Computed values

Crystal	Space group	System	Theory	Remark	Result	measured
Na2CN2	C2/m	-	r²SCAN	-	V/N 12.8 A^3/atom	-
AlSb	-	P = 3 GPa	MS-PBEl	-	V/N 28.6 A^3/atom	AlSb (F-43m) at ambient pressure: volume 28.86 Å³/atom (diffraction)
KTlAu4Nb2S8	Pm	-	PET-MAD-S 1.6 (machine-learned potential)	-	V/N 26.6 A^3/atom	-
Ag5Pd	Cmmm	-	r²SCAN	without LO-TO splitting	top zone-centre optical mode 174 cm^-1	-
ordered Mg2Ge0.5Si0.5O4	P3m1	-	r²SCAN	-	lowest optical phonon frequency at Γ (imaginary shown as negative) 141.9 cm^-1; direction-averaged lattice contribution to the thermal conductivity at 300 K 6.412 W/m-K; lattice thermal conductivity perpendicular to the c axis at 300 K 4.714 W/m-K; lattice thermal conductivity parallel to c (300 K) 9.808 W/m-K; direction-averaged lattice contribution to the thermal conductivity at 300 K with every element isotopically pure 6.525 W/m-K	-
Fr2LuAgBr6	Fm-3m	-	GGA-PBEsol	without LO-TO splitting	top zone-centre optical mode 184 cm^-1	-
Zn4Cu	I4/mmm	-	r²SCAN	without LO-TO splitting	top zone-centre optical mode 202 cm^-1	-
Cu2MgSc	Fm-3m	+2% (111) biaxial strain, out-of-plane dimension fixed	GGA-PBEsol	-	average DOS within approximately ±0.2 eV of the Fermi level 0.707 states/eV per atom; mean carrier speed at the Fermi energy 4.817 10⁵ m/s; strain energy 8.124 meV atom⁻¹; mean in-plane stress (negative in compression) 3.908 GPa	-